DFT results

* LaEuP2O8 in I-4m2, -2% biaxial strain in the (110) plane: GGA-PBEsol density of states within about 0.4 eV of the Fermi level 0.696 states/eV per atom, spin polarisation near the Fermi level 95.04 %, largest spin moment on one atom 6.007 μB, energy relative to the unstrained cell 5.177 meV/atom, mean in-plane stress, positive in tension -3.160 GPa
* Pt2Ge in #194, at 20 GPa: r²SCAN calculated band gap 0.0 eV
* Na2H4NiSe2O10 in P-1, -2% biaxial strain in the (100) plane: r²SCAN0 largest spin moment on one atom 1.792 μB
* ZrS2, free-standing 2D crystal: HSE06@PBE ionization potential 6.9 eV
* antifluorite Mg2Sn in #225: revTPSS calculated band gap 0.0 eV [lab value: band gap = 0.33 eV (antifluorite, 0 K)]
* half-Heusler IrMnSb, +2.4% uniaxial strain along [001]: GGA-PBEsol density 11.12 g/cm³, mean distance to the nearest neighbour 2.616 Å, shortest distance from Sb to its first shell of neighbours 2.616 Å, longest distance from Sb to its first shell of neighbours 2.616 Å, mean transverse strain -0.914 %
* K2ZrO3 in #62, +6.75% shear strain between [001] and [010]: LDA mean electron mass 0.52 electron masses
* Ca2Zn3O5 in #71: GGA-PBE volume 12 Å³ per atom
* TaIrO4 in #14: GGA-PBEsol lowest optical phonon at the zone centre (negative if imaginary) -87.39 cm⁻¹
* ordered Sc0.5In0.5N in #166, at 4 GPa: HSEsol calculated smallest direct gap 3.627 eV
* Hf3NbO8 in #38, +1.5% biaxial strain in the (001) plane: GGA-PBE energy relative to the unstrained cell 8.467 meV/atom, mean in-plane stress, positive in tension 7.924 GPa
* carobbiite (KF): r²SCAN volume 19 Å³ per atom [lab value: volume = 19.11 Å³/atom (diffraction)]
* T′-phase La2CuO4: GGA-PBE density 6.583 g/cm³, mean distance to the nearest neighbour 2.221 Å, lattice constant a 4.019 Å, lattice constant c 12.66 Å, mean distance from the La site to its 4 nearest neighbours 2.380 Å [lab value: a = 3.77, c = 13.25 Å (K2NiF4 type); La2CuO4 (Cmce): density = 7.03 g/cm³ (single crystal, annealed in N2)]
* Au: GGA-PBE bulk modulus 146 GPa [lab value: bulk modulus = 171 GPa (isothermal)]
* BaCaTi2O6 in #6: GGA-PBEsol lattice constant a 3.879 Å, lattice constant b 5.553 Å, lattice constant c 5.607 Å, density 5.075 g/cm³, mean distance to the nearest neighbour 2.017 Å, β of the conventional cell 90.06 °
* Pb2SnI6 in P3m1: MS2 (remark: doubtful: it includes the strain energy of another functional's geometry) energy of formation -0.7 eV per atom
* Na2H2OS in Pm: PBE+U volume 15 Å³ per atom
* ordered Cd0.25Zn0.75O in #38: GGA-PBE lowest optical phonon at the zone centre (negative if imaginary) 60.34 cm⁻¹
* 14H-SiC: HSE06@PBE calculated band gap 2.7 eV [lab value: SiC (4H, P63mc): band gap = 3.2 eV (300 K)]
* GeBi3InSe7 in #156: r²SCAN+rVV10 density 6.985 g/cm³, mean distance to the nearest neighbour 2.815 Å, lattice constant a 4.073 Å, lattice constant c 22.63 Å, mean distance from the In site to its 6 nearest neighbours 2.812 Å
* NiS in #225, +1% biaxial strain in the (001) plane, other dimensions held: revPBE density of states at the Fermi level 0.757 states/eV per atom, mean Fermi velocity 6.200 10⁵ m/s, energy relative to the unstrained cell 2.475 meV/atom, mean in-plane stress, positive in tension 2.591 GPa
* LuTaO4 in #44: r²SCAN density 8.978 g/cm³, mean distance to the nearest neighbour 1.993 Å, lattice constant a 6.914 Å, lattice constant b 6.936 Å, lattice constant c 12.96 Å [lab value: LuTaO4 (phase not stated): density = 9.75 g/cm³]
* Ga4P2AsSb in Cm: GGA-PBEsol lowest optical phonon at the zone centre (negative if imaginary) 49.89 cm⁻¹
* ordered Cd0.75Zn0.25Se in #6: LDA energy of formation -0.6 eV per atom
* Cu2InGaO4 in #164: GGA-PBEsol volume 12 Å³ per atom
* CuSe in Cmcm, +1.5% uniaxial strain along [001]: r²SCAN volume 20 Å³ per atom [lab value: unstrained CuSe (P63/mmc): volume = 19.31 Å³/atom (diffraction)]
* InB4Sb5 in #160: PET-OMAD-S (machine-learned potential) volume 21 Å³ per atom
* Pr2Mn3Ge4 in P21/c: GGA-PBE volume 19 Å³ per atom
* ordered CdS0.75Se0.25 in #156, -0.5% biaxial strain in the (0001) plane: Stillinger-Weber (force field) energy relative to the unstrained cell 0.519 meV/atom, mean in-plane stress, positive in tension -0.663 GPa
* Ca3ZnF8 in #65: PBE+U mean electron mass 0.60 electron masses
* TaAlN in #129: PET-OMAD-S (machine-learned potential) elastic constant C11 395.7 GPa, elastic constant C12 150.6 GPa, elastic constant C13 71.19 GPa, elastic constant C33 201.8 GPa, elastic constant C44 -16.02 GPa
* Bi2RuAlO6 in #123, at 8 GPa: PET-OMat-S (machine-learned potential) volume 11 Å³ per atom